First-principles data

We ran r2SCAN+rVV10 on W2Ti2S5Se3 in P3m1 and found that its mass per unit volume is 6.043 g/cm3, its mean nearest-neighbor separation is 2.458 angstrom, its length of lattice vector a is 3.360 angstrom, its length of lattice vector c is 24.19 angstrom and its average Ti-site bond length (6 nearest neighbors) is 2.437 angstrom.
We ran SOGGA on MgNi2Ga in Pm-3m, No. 221 and found that its volume per atom is 12.6 Å³/atom.
When Fe2Pt3Pd2 in C2/m, No. 12 (spins parallel) is calculated with HSE06 hybrid DFT, the largest atomic spin magnetic moment is 3.530 Bohr magnetons.
We ran r2SCAN meta-GGA on K2PbAs2 in Ibam, No. 72 and found that its CBM effective mass is 1.09 mₑ.
We ran PET-MAD-S 1.6 (machine-learned potential) on Nb4CdGaC2 in P-6m2, No. 187 and found that its K_0 is 170 GPa.
We ran DFT (PBEsol) on Y2Cu4As5 in I4/mmm, No. 139 (+1.6% uniaxial strain along [110]) and found that its volume per atom is 17.3 Å³/atom.
When SrAg2AlSe4 in I222, No. 23 is calculated with DFT (PBEsol), the volume per atom is 23.8 Å³/atom.
We ran HSE06+D3(BJ) on C12H10Cl2HgN2O4 in P-1 (at 0.5 GPa) (remark: doubtful) and found that its hole effective mass m_h* harmonically averaged over directions is 1.760 mₑ.
We ran r2SCAN meta-GGA on TaCoCu4 in F-43m, No. 216 and found that its formation energy from the elements is 0.13 eV/atom.
When Ag2FeCuAs2O8 in P-4, No. 81 is calculated with r2SCAN meta-GGA, the D(E) averaged from about 0.4 eV below to about 0.4 eV above E_F is 0.174 states/eV per atom, the DOS spin polarization near E_F is -99.49 %, the G_H is 21.38 GPa, the VRH Young's modulus is 57.39 GPa, the C11 is 163.9 GPa and the C12 is 88.70 GPa.
We ran GW (G₀W₀@PBE) on Tl2SrZn2S4 in C2/m, No. 12 and found that its calculated direct band gap is 2.756 eV.
When Na2Se in Pn-3m is calculated with M11, the calculated direct band gap is 6.537 eV.
When D03 triiron aluminide (+1.5% uniaxial strain along [110], other dimensions held) is calculated with MS-B86bl, the D(E) averaged from about 0.2 eV below to about 0.2 eV above E_F is 1.025 states/eV per atom, the average Fermi velocity is 2.645 10⁵ m/s, the DOS spin polarization near E_F is -55.97 %, the largest atomic spin magnetic moment is 2.393 Bohr magnetons, the energy difference ΔE with respect to the unstrained lattice is 1.231 meV atom⁻¹ and the tension-positive uniaxial stress is 2.367 GPa. In experiments on unstrained Fe3Al (Fm-3m), the ordered moment is 1.5 μB (for Fe).
When In3B2As4Sb in Cm, No. 8 is calculated with HSE06 hybrid DFT, the calculated band-gap energy is 0.59 eV.
We ran r2SCAN meta-GGA on ordered In0.8Ga0.2P in R-3m, No. 166 (on the lattice of In4GaAs5) (remark: doubtful) and found that its D(E) averaged from about 0.2 eV below to about 0.2 eV above E_F is 0.507 states/eV per atom.
When LaLi3Al2 in P6/mmm, No. 191 (+0.5% uniaxial strain along [11-20]) is calculated with SOGGA, the calculated band-gap energy is 0.00 eV.